DFT results

| Formula | Space group | experiment | Theory | Remark | Result |
|---|---|---|---|---|---|
| GdLu3O6 | R3 | - | HSE06 hybrid DFT | the magnetic order is undecided | largest atomic moment 6.86 μB; magnetisation 0.58 T; lead of parallel spins over the best other order 0.0 meV per magnetic atom |
| Sr8MnGe | P4/nmm | - | r2SCAN meta-GGA | - | largest atomic moment 3.97 μB; magnetisation 0.01 T; lead of parallel spins over the best other order -427 meV per magnetic atom |
| RuSi3B4C3 | P3m1 | - | r2SCAN meta-GGA | the magnetic order is undecided | largest atomic moment 0.25 μB; magnetisation 0.04 T; size of the spin polarisation at Fermi level 14 %; lead of parallel spins over the best other order -1 meV per magnetic atom |
| LaMnTe4 | P4/nmm | - | r2SCAN+rVV10 | - | largest atomic moment 4.22 μB; magnetisation 0.00 T; size of the spin polarisation at Fermi level 0.00 %; lead of parallel spins over the best other order -357.8 meV per magnetic atom |
| BiMnO3 | R3 | BiMnO3 (monoclinic distorted perovskite, C2/c): saturation moment per atom = 0.72 μB (ceramic, 5 K, magnetometry); BiMnO3 (monoclinic perovskite, C2): ordered moment = 3.2 μB (for Mn, 20 K, neutron powder diffraction) | r2SCAN+U | - | largest atomic moment 3.83 μB; magnetisation 0.75 T; size of the spin polarisation at Fermi level 100 %; lead of parallel spins over the best other order 87.4 meV per magnetic atom |
| Mn3Ta2O8 | C2/c | - | r2SCAN+U | - | largest atomic moment 4.23 μB; magnetisation 0.00 T; lead of parallel spins over the best other order -29 meV per magnetic atom |
| SrNi2F6 | P-31m | - | r2SCAN+U | the magnetic order is undecided | largest atomic moment 1.75 μB; magnetisation 0.37 T; lead of parallel spins over the best other order 0.0 meV per magnetic atom |
| MnScN2 | C2/m | - | r2SCAN meta-GGA | the magnetic order is undecided | largest atomic moment 3.19 μB; magnetisation 0.00 T |
| GdNi2O4 | P2_1/c | - | r2SCAN+U | the magnetic order is undecided | largest atomic moment 6.85 μB; magnetisation 0.00 T; lead of parallel spins over the best other order -2.7 meV per magnetic atom |
| MgNiO2 | I41/amd | - | r2SCAN+U | - | largest atomic moment 1.66 μB; magnetisation 0.00 T; lead of parallel spins over the best other order -86 meV per magnetic atom |
| Mg3NiO4 | Pm-3m | - | r2SCAN+U | - | largest atomic moment 1.65 μB; magnetisation 0.00 T; lead of parallel spins over the best other order -138 meV per magnetic atom |
| L12 Mn3Sb | - | - | r2SCAN meta-GGA | - | largest atomic moment 4.00 μB; magnetisation 0.57 T; size of the spin polarisation at Fermi level 49 %; lead of parallel spins over the best other order -119 meV per magnetic atom |
| SrRuO3 (SRO) | Cmcm | SrRuO3 (Pnma): ordered moment = 1.4 μB (for Ru, neutron powder diffraction); SrRuO3 (orthorhombic, Pnma): saturation magnetisation = 0.25 T (0 K) | r2SCAN meta-GGA | - | largest atomic moment 1.02 μB; magnetisation 0.00 T; lead of parallel spins over the best other order -128 meV per magnetic atom |
| MnPtO4 | P2/c | - | r2SCAN+U | - | largest atomic moment 2.58 μB; magnetisation 0.00 T; lead of parallel spins over the best other order -8 meV per magnetic atom |
| ZnFeAl4O8 | F-43m | - | r2SCAN+U | - | largest atomic moment 3.31 μB; magnetisation 0.00 T; lead of parallel spins over the best other order -2 meV per magnetic atom |
| SrFe2O4 | Pca21 | - | r2SCAN meta-GGA | - | largest atomic moment 3.50 μB; magnetisation 0.00 T; lead of parallel spins over the best other order -435 meV per magnetic atom |
| Cs12Cd13Te22 | P2 | - | r2SCAN+rVV10 | the magnetic order is undecided | largest atomic moment 0.08 μB; magnetisation 0.00 T; size of the spin polarisation at Fermi level 47 % |
| HfZrFe4 | F-43m | - | r2SCAN meta-GGA | - | largest atomic moment 2.48 μB; magnetisation 0.96 T; size of the spin polarisation at Fermi level 7 %; lead of parallel spins over the best other order 162 meV per magnetic atom |
| Mn3Al5 | I4/mmm | - | r2SCAN meta-GGA | - | largest atomic moment 3.16 μB; magnetisation 0.29 T; size of the spin polarisation at Fermi level 24 %; lead of parallel spins over the best other order -41 meV per magnetic atom |
| La3BeTiS7 | P63 | - | r2SCANh | the magnetic order is undecided | largest atomic moment 0.62 μB; magnetisation 0.00 T |
| Ti3FeRu2P3 | Amm2 | - | r2SCAN+rVV10 | the magnetic order is undecided | largest atomic moment 1.90 μB; magnetisation 0.18 T; size of the spin polarisation at Fermi level 21 %; lead of parallel spins over the best other order 2 meV per magnetic atom |
| Zr4Zn3 | P6/mmm | - | r2SCAN meta-GGA | the magnetic order is undecided | largest atomic moment 0.18 μB; magnetisation 0.00 T; size of the spin polarisation at Fermi level 0.00 %; lead of parallel spins over the best other order -6 meV per magnetic atom |
| KBa3Hf2Nb2O12 | P4/mmm | - | r2SCAN+rVV10 | the magnetic order is undecided | largest atomic moment 0.16 μB; magnetisation 0.03 T; size of the spin polarisation at Fermi level 26 %; lead of parallel spins over the best other order 0.0 meV per magnetic atom |
| Mn2TiO6 | P-31m | - | r2SCAN meta-GGA | the magnetic order is undecided | largest atomic moment 2.56 μB; magnetisation 0.68 T; lead of parallel spins over the best other order 0.0 meV per magnetic atom |